Task: estimate the LDA result for Sn5S2Te3 [Cm].
Answer: formation energy from the elements -0.32 eV atom⁻¹

Task: estimate the DD-RSH-CAM result for Ca4SSe3 [Cmmm].
Answer: computed band-gap energy 3.67 eV

Task: estimate the HSE result for BiIn2LaTe4 [P2/m].
Answer: computed band-gap energy 0.00 eV

Task: estimate the LDA result for AlZr2N [R-3m].
Answer: formation energy from the elements -1.29 eV atom⁻¹

Task: estimate the r²SCAN+SOC result for CuLu2La [P4mm].
Answer: electronic density of states near the Fermi level (within about 0.4 eV) 1.226 states/eV per atom

Task: estimate the AM05 result for GaTi3 [Pm-3n].
Answer: formation energy from the elements -0.36 eV atom⁻¹

Q: What does HISS give for VMnSe4 [P2/m]?
A: The computed band-gap energy is 0.00 eV.

Task: estimate the r²SCAN result for HfSiSe4 [I41/amd].
Answer: static k value 16.7

Task: estimate the OFR2 result for SiSe2 (silicon diselenide) [I-42d].
Answer: atomic volume 25.6 Å3/atom
In experiments on SiSe2 (Ibam), the volume is 28.28 Å³/atom (diffraction).

Q: What does r²SCAN give for KBC [P6_3/mmc]?
A: The lowest photon energy hν with α ≥ 10 μm⁻¹ is 1.319 eV, the reflectivity R(λ = 589 nm) is 27.75 %, the 589 nm refractive index is 2.206, the extinction coefficient κ (λ = 589 nm) is 1.391, the 193 nm refractive index is 1.984 and the extinction coefficient κ (λ = 193 nm) is 0.910.

Task: estimate the r²SCAN result for AgAlS2 (silver aluminum disulfide) [P3m1] (remark: without LO-TO splitting).
Answer: maximum zone-center phonon frequency (no LO-TO splitting) 445 cm⁻¹

Q: What does SevenNet-0 (machine-learned potential) give for Zn2Cu6N [P4/mmm]?
A: The incompressibility is 109 GPa.

Q: What does GGA-PBEsol give for GaCu2PSe4 [I-42m] (remark: doubtful: the cell is unstable against strain in DFT)?
A: The stiffness matrix element C11 is 84.81 GPa, the stiffness matrix element C12 is 63.33 GPa, the stiffness matrix element C13 is 59.05 GPa, the stiffness matrix element C33 is 62.93 GPa and the stiffness matrix element C44 is -24.91 GPa.

Q: What does GGA-PBEsol give for KGeH3 (potassium germyl) [P2_1/m]?
A: The ⟨ε_∞⟩ is 4.164 and the direction-averaged n(0) is 2.041.

Q: What does PET-MAD-S 1.6 (machine-learned potential) give for InCa2KI6 [R3]?
A: The formation energy from the elements is -1.68 eV atom⁻¹.

Task: estimate the HSE result for Sr2LiNa3O4 [Cm] (-1% equibiaxial strain in (100)).
Answer: computed minimum direct band gap 4.416 eV

Task: estimate the r²SCAN result for K3SbTe4 [I-43m].
Answer: hole effective mass m_h* harmonically averaged over directions 0.901 mₑ

Task: estimate the r²SCAN+D3(BJ) result for OBr2 [I4_1/amd].
Answer: density 4.081 g/cm^3, unit-cell parameter a 7.884 Å and lattice constant c 9.207 Å

Q: What does GGA-PBEsol give for Cd3BeTe4 [Amm2]?
A: The lowest optical phonon frequency at Γ (imaginary shown as negative) is 24.15 cm⁻¹, the κ_l,avg (300 K) is 3.579 W/(m·K) and the Tr(κ_L)/3 at 300 K with zero isotopic mass variance is 3.640 W/(m·K).

Task: estimate the LDA result for MoP2 [Cmc21].
Answer: electronic density of states near the Fermi level (within about 0.2 eV) 0.175 states/eV per atom

Task: estimate the GGA-PBEsol result for anatase hafnium dioxide (uniaxially strained by -2% along [001]).
Answer: atomic volume 13.6 Å3/atom
As measured, unstrained HfO2 (P21/c) has a volume of 11.53 Å³/atom (diffraction).

Q: What does HSE give for VLa2CaO6 [R-3] (remark: without LO-TO splitting)?
A: The maximum zone-center phonon frequency (no LO-TO splitting) is 705 cm⁻¹.

Task: estimate the r²SCAN result for Ag2NiSi [P63/mmc].
Answer: atomic volume 15.3 Å3/atom

Q: What does HSEsol give for InGa6As5Sb2 [Imm2] (at 1.5 GPa)?
A: The computed band-gap energy is 0.58 eV.

Task: estimate the MS-B86bl result for ZrIr2Fe [P4/mmm].
Answer: magnetic moment 0.44 μ_B/atom

Task: estimate the PET-MAD-S 1.6 (machine-learned potential) result for Ta3TiC4 [Pmmm].
Answer: atomic volume 10.9 Å3/atom

Q: What does LDA give for Pb5CuY [P4/mmm]?
A: The electronic density of states near the Fermi level (within about 0.2 eV) is 0.499 states/eV per atom.

Q: What does r²SCAN give for Ir2Mn [Cmmm]?
A: The magnetic moment is 0.92 μ_B/atom.

Task: estimate the vdW-DF3-opt1 result for AlCuNi [Cmcm] (+1.2% equibiaxial strain in (010)).
Answer: electronic density of states near the Fermi level (within about 0.2 eV) 0.297 states/eV per atom, energy relative to the unstrained structure 2.384 meV atom⁻¹ and avg. in-plane stress (+ = tension) 3.163 GPa

Q: What does HSE give for Li2SiO3 [Cmc21]?
A: The computed minimum direct band gap is 7.534 eV.

Task: estimate the HSE result for PtWZr6 [I4/mmm] (uniaxial ε_[110] = -2.4%, ε_⊥ = 0).
Answer: lowest optical phonon frequency at Γ (imaginary shown as negative) 107.2 cm⁻¹

Q: What does HSE give for HfZr4Cu [P4/mmm] (remark: without LO-TO splitting)?
A: The maximum zone-center phonon frequency (no LO-TO splitting) is 192 cm⁻¹.